Simulation summary

Task: estimate the DFT (PBE) result for TiGeSi [F222] (+3% uniaxial strain along [001], other dimensions held).
Answer: mean nearest-neighbour (NN) spacing 2.649 Å, shortest center-to-vertex distance in the Si coordination polyhedron 2.644 Å and distance from Si to its farthest first-shell neighbor 2.858 Å

Q: What does HSEsol give for PbMgSSe [Pm] (at 2 GPa)?
A: The calculated energy band gap is 0.00 eV.

Q: What does LAK give for hexagonal VTa$_2$N$_3$ [P$\bar{6}$] (-2.25% biaxial strain in the (0001) plane, other dimensions held)?
A: The strain energy is 26.29 meV atom⁻¹ and the average in-plane stress (σ$_{xx}$ + σ$_{yy}$)/2 (tensile > 0) is -17.71 GPa.

Q: What does DFT (PBEsol) give for trigonal AlYN$_2$ [P3m1]?
A: The volume per atom is 14.1 Å3/atom.

Task: estimate the PET-OMat-S (machine-learned potential) result for trigonal Al$_2$InP$_2$As [P3m1].
Answer: C$_{44}$ 31.69 GPa

Task: estimate the HSE06 hybrid DFT result for a free-standing 2D crystal of cadmium iodide (+0.8% biaxial strain in its plane).
Answer: calculated E$_g$ (direct) 3.747 eV

Task: estimate the PET-MAD-S 1.6 (machine-learned potential) result for a free-standing 2D crystal of Sb$_2$SeTe$_2$.
Answer: average in-plane Young's modulus of the sheet 52.93 N/m

Task: estimate the MACE-MPA-0 (machine-learned potential) result for tetragonal iron distannide [P4/mmm].
Answer: lowest Γ-point phonon frequency excluding acoustic modes (imaginary reported as negative) 73.10 cm-1

Task: estimate the DFT-LDA result for trigonal V$_2$Hf$_3$Te$_{10}$ [P$\bar{3}$m1].
Answer: spin polarization around the Fermi energy 31.99 % and largest local spin magnetic moment μ$_{spin}$ 1.124 μB

Task: estimate the DFT (PBEsol) result for marcasite-type RuSb2 [Pnnm].
Answer: length of lattice vector a 5.956 Å, b lattice parameter 6.661 Å, unit-cell edge length c 3.176 Å, mass density 9.083 g/cc and mean nearest-neighbour (NN) spacing 2.615 Å
Experimentally, RuSb2 (Pnnm) has a = 5.951, b = 6.674, c = 3.179 Å (diffraction, on the paper's own axes) and a density of 9.18 g/cm³ (loellingite, 298 K).

Q: What does r2SCAN meta-GGA give for orthorhombic Sn$_3$Ag$_7$Au$_2$ [Amm2]?
A: The formation enthalpy is 0.10 eV per atom.

Q: What does DFT-LDA give for orthorhombic CFTS [Fmm2] (+3% biaxial strain in the (100) plane)?
A: The calculated energy band gap is 0.00 eV.
Experiment gives unstrained Cu2FeSnS4 (tetragonal stannite, I-42m) a band gap of 1.39 eV (powder, UV-Vis-NIR absorption).